DFT results

AgV3O8 in P21/m by r²SCAN (on a learned potential's structures, which DFT didn't relax again where its forces were small, with any size correction from that potential's own relaxations) (remark: here with no correction for the supercell's size) -> migration barrier for interstitial Cu along the easiest path 0.094 eV
LiSiON in Pca21 by DFT-r2SCAN -> formation energy -2.04 eV/atom
HgCdOSe in Pca21, #29 by r²SCAN+rVV10 -> bulk modulus 59 GPa
Zr2O in Pbcn, #60, (120) slab by DFT-r2SCAN -> surface energy 1.99 J/m2
LaAu2In4 in Pnma, #62 by DFT-r2SCAN -> volume 23.5 Å³/atom; vs experiment: volume = 22.74 Å³/atom (293 K, diffraction)
Fe15Ge8O36 in P-1, #2, (101) slab by r²SCAN+U -> adsorption energy of H on an anion -1.62 eV
ZnMnSi2O6 in C2/c by r²SCAN+U -> density 3.92 g/cm³, energy above competing phases 11 meV/atom
Ba4O3 in Pm-3m, #221 by DFT-r2SCAN -> bulk modulus 54 GPa